First-principles data

GaB5As6 [Pmm2] by GFN1-xTB (tight binding) (remark: doubtful: the gap is so narrow that the bands may be crossed or inverted) => calculated band gap 0.0 eV
tetragonal barium manganese antimonide BaMnSb₂ [I4/mmm], applied [110]–[001] shear of +3.6% by PBE (remark: not the ground state) => calculated band gap 0.0 eV
CeVO4 [I41/amd], +1.6% biaxial strain in the (100) plane by r²SCAN => calculated band gap 0.0 eV; vs measured: unstrained CeVO4 (I41/amd): band gap = 1.8 eV (powder, diffuse reflectance)
Al2NP [P3m1], +6.75% shear strain between [0001] and [1-100] by WC => calculated band gap 0.0 eV
Nb2MoVSe8 [Pm] by PBEsol (remark: doubtful) => calculated band gap 0.0 eV
GeF2 [P212121], +3% uniaxial strain along [001] by HSE06@PBE => calculated band gap 5.2 eV
cubic magnesium silicide Mg₂Si [Fm3̄m] by GW (G₀W₀@PBE) => calculated band gap 0.6 eV; vs measured: band gap = 0.77 eV (cubic)
rhombohedral zinc tin oxide ZnSnO₃ [R3m] by r²SCAN+rVV10 => calculated band gap 0.4 eV; vs measured: ZnSnO3 (phase not stated): band gap = 3.5 eV (1e+20 carriers per cm³)
TiTaSi4 [P21/m], P21/m order with 67% unlike pairs by LDA => calculated band gap 0.0 eV
monoclinic Y₂Al₃BN₆ [Cm], lattice parameters set to In₂Al₃BN₆ values by GLLB-SC => calculated band gap 3.9 eV
cobalt chloride CoCl₂, 2D form, uniaxial ε = +1% along the shortest lattice translation by LDA (VWN)+U => calculated band gap 2.7 eV
rhombohedral Mg₂HfGeO₆ [R3], lattice parameters set to Mg₂TiGeO₆ values by PBE => calculated band gap 3.9 eV
anatase TiO2 [I41/amd] by HSE06 => calculated band gap 3.5 eV; vs measured: band gap = 3.2 eV (anatase)
tetragonal Hf₂TiCN₂ [I4mm], (001) in-plane biaxial strain of -1% by PBEsol => calculated band gap 0.0 eV
orthorhombic vanadium platinum silicide VPt₂Si₃ [Pmc2₁] by LDA (VWN) => calculated band gap 0.0 eV
Cs2AuBiBr6 [P4/mmm], at 3 GPa by WC => calculated band gap 0.0 eV